orthorhombic CO in No. 62; HSE06+D3; formation energy: -0.35 eV atom⁻¹
triclinic NiAsO3 in No. 1; HSE06, on the structure from r²SCAN+U, of the electrons alone, at long wavelengths; optical birefringence: 0.061; n: 1.962
tetragonal Rh18Zn10GeB8 in No. 127; r2SCAN; magnetic moment per atom: 0.00 μB/atom
K5ScO4 in Pmmn; HSE06; computed minimum direct band gap: 3.68 eV
monoclinic SmSbO4 in No. 14; the study of doping limits (r²SCAN, against HSE06's band edges); n-type Fermi-level pinning position below the conduction band edge: -0.21 eV; p-type Fermi level limit above Ev: 1.33 eV
(101) orthorhombic Cs2GeTe4 surface in No. 62; r²SCAN+rVV10; E_vac − E_VBM: 4.05 eV
CaGeO3 perovskite in No. 62; HSE06; computed band gap Eg: 3.85 eV
Ag2MgSiTe4 in I-42m; HSE06; formation energy: -0.38 eV atom⁻¹
Zr4BN2 in Cmcm; r2SCAN; F adsorption energy (r2SCAN): -3.308 eV
β-Mn2V2O7 in C2/m; r²SCAN+U; largest local moment: 4.14 μ_B; Js: 0.83 T; energy of the lowest non-ferromagnetic order relative to the ferromagnetic state: 1 meV per magnetic atom; vs measured: Mn2V2O7 (alpha, triclinic, P-1): ordered moment 5.19 μB (single crystal, for Mn, 4 K, single-crystal neutron diffraction refinement)
rhombohedral Sr2PoO in No. 166; HSE06; computed minimum direct band gap: 1.08 eV
orthorhombic Ti3PdZn2 in No. 47, neutral missing zinc atom, Zn-rich; r2SCAN; defect formation enthalpy ΔHf: 2.23 eV